Computed values

crystal	symmetry	case	method	remark	result	observed
SiO2	Pna21	+1.5% shear strain between [100] and [010]	MACE-MPA-0 (machine-learned potential)	-	strain energy 0.272 meV per atom; shearing stress (τ) 0.375 GPa	-
GeSc2Se2Te2	I-4m2	-	WC	doubtful: so small a gap may close between the k-points	computed E_g 0.0 eV	-
ordered Ta0.25Nb0.75C	Pmmm	+3% axial strain along [001] at fixed cross-section	r2SCAN meta-GGA	-	average nearest-neighbor distance ⟨d_NN⟩ 2.239 Å; smallest first-neighbour distance of niobium 2.239 Å; maximum distance from Nb to its first-shell neighbors 2.290 Å	-
TiSi4C5	I-4m2	-	DFT (PBE)	-	incompressibility 199 GPa	-
CuPt-ordered InSb0.5As0.5	R3m	under biaxial strain of +2.4% in the (0001) plane, other dimensions fixed	r2SCAN meta-GGA	doubtful	electronic DOS in a window of about ±0.2 eV centered on the Fermi energy 0.021 states/eV per atom	-
ordered Ge1.5Si1.5N4	P-6	-	DFT (PBE)	without LO-TO splitting	highest phonon wavenumber at q = 0 (without LO–TO splitting) 959 cm^-1	-
ordered Sc0.5Al0.25Ga0.25N	P-1	P-1 site ordering, fraction of unlike pairs = 60%	PBE0	-	computed E_g 2.9 eV	-
NiPt3GeSi3	Pm	+3% axial strain along [001] at fixed cross-section	PET-OMat-S (machine-learned potential)	-	strain energy 8.999 meV per atom; applied uniaxial stress (σ > 0 for tension) 6.104 GPa	-
intermetallic Al2Zn	I4/mcm	at p = 9 GPa	DFT (PBEsol)	-	volume per atom 15 Å^3/atom	-
ordered Sn0.5Ge0.25Si0.25N	Pc	with the lattice vectors of Zn2GeSiN4	vdW-DF	-	electronic DOS in a window of about ±0.4 eV centered on the Fermi energy 0.063 states/eV per atom	-
ordered In0.75Ga0.25Te0.5Se0.5	P3m1	-	PET-OMAD-S+D3(BJ) (machine-learned potential)	without LO-TO splitting	highest phonon wavenumber at q = 0 (without LO–TO splitting) 248 cm^-1	-
Fe3Sn	Fm-3m	-	DFT (PBEsol)	-	lowest optical phonon frequency at Γ (imaginary shown as negative) 177.9 cm^-1	-
wurtzite ZnS	-	-	DFT (PBE)	without LO-TO splitting	highest phonon wavenumber at q = 0 (without LO–TO splitting) 322 cm^-1	ZnS (F-43m): highest zone-centre phonon = 277 cm⁻¹ (Raman scattering at room temperature)
Ir3Al	Pm-3m	-	MACE-MPA-0 (machine-learned potential)	-	volume per atom 14 Å^3/atom	-
intermetallic Ag3CuAl8	C222	biaxially strained by -0.8% in the (001) plane	r2SCAN meta-GGA	doubtful	electronic DOS in a window of about ±0.4 eV centered on the Fermi energy 0.285 states/eV per atom; strain energy 1.068 meV per atom	-
MgLaYO4 (magnesium lanthanum yttrium oxide)	I4mm	-	DFT (PBE)	-	density ρ 5.753 g/cm^3; average nearest-neighbor distance ⟨d_NN⟩ 2.080 Å; lattice parameter a 3.867 Å; c 12.20 Å; ⟨d⟩ from the Y site to its 5 NNs 2.420 Å	-
ordered Ge0.4Sn0.6	R-3m	-	LAK	-	electronic DOS in a window of about ±0.2 eV centered on the Fermi energy 0.116 states/eV per atom	-
MoCrS4 (molybdenum chromium sulfide)	P-6m2	biaxially strained by +1.2% in the (0001) plane	SevenNet-0+D3(BJ) (machine-learned potential)	without LO-TO splitting	highest phonon wavenumber at q = 0 (without LO–TO splitting) 421 cm^-1	-
ZrCoH2	Cmmm	-	DFT (PBE)	-	electronic DOS in a window of about ±0.2 eV centered on the Fermi energy 0.487 states/eV per atom	-
RhAl	Pm-3m	on the lattice of NiAl	r2SCAN meta-GGA	-	electronic DOS in a window of about ±0.2 eV centered on the Fermi energy 0.185 states/eV per atom; avg. Fermi velocity v_F 7.150 10⁵ m/s	-
TaMoSe4	Pmmn	+3% biaxial strain in the (010) plane	DFT-LDA	doubtful	electronic DOS in a window of about ±0.4 eV centered on the Fermi energy 0.465 states/eV per atom	-
Pb3CdSe4 (lead cadmium selenide)	C2/m	-	r2SCAN meta-GGA	-	volume per atom 28 Å^3/atom	-
Cu3Au-type SnPt3	-	at p = 8 GPa	DFT (PBE)	-	electronic DOS in a window of about ±0.2 eV centered on the Fermi energy 0.292 states/eV per atom; avg. Fermi velocity v_F 3.114 10⁵ m/s; Drude plasma energy ħω_p averaged over directions 2.352 eV; ρ × λ (directional average) 30.60 10⁻¹⁶ Ω m²	-
NdSe	Fm-3m	on the lattice of NdTe	DFT (PBE)	-	net magnetization 1.9 μ_B/atom	-
ScPb2NbO6 (scandium lead niobium oxide)	Amm2	biaxially strained by -1% in the (001) plane	LAK	-	strain energy 2.667 meV per atom; avg. in-plane stress (+ = tension) -2.684 GPa	-
GdMn2	F-43m	-	PET-OMat-S (machine-learned potential)	not the ground state	volume per atom 16 Å^3/atom	-
intermetallic TiAg	P-6m2	-	DFT (PBEsol)	-	electronic DOS in a window of about ±0.2 eV centered on the Fermi energy 1.289 states/eV per atom; avg. Fermi velocity v_F 2.693 10⁵ m/s	-
C15 Co2Hf	Fd-3m	in the ferromagnetic phase	DFT (PBEsol)	-	net magnetization 0.4 μ_B/atom	-
intermetallic Li7Pb2	Cmmm	-	PET-OMAD-S (machine-learned potential)	-	lowest optical phonon frequency at Γ (imaginary shown as negative) 37.34 cm^-1	-
CdSe	Fm-3m	-	PET-MAD-S 1.6 (machine-learned potential)	-	volume per atom 23 Å^3/atom	CdSe (P63mc): volume = 28.05 Å³/atom (diffraction)
Al6P5As	P3m1	under biaxial strain of +2% in the (0001) plane, other dimensions fixed	CHGNet 0.3.0 (machine-learned potential)	-	strain energy 8.388 meV per atom; avg. in-plane stress (+ = tension) 2.980 GPa	-
cubic BAs	F-43m	-	DFT (PBE)	-	volume per atom 14 Å^3/atom	volume = 13.63 Å³/atom (diffraction)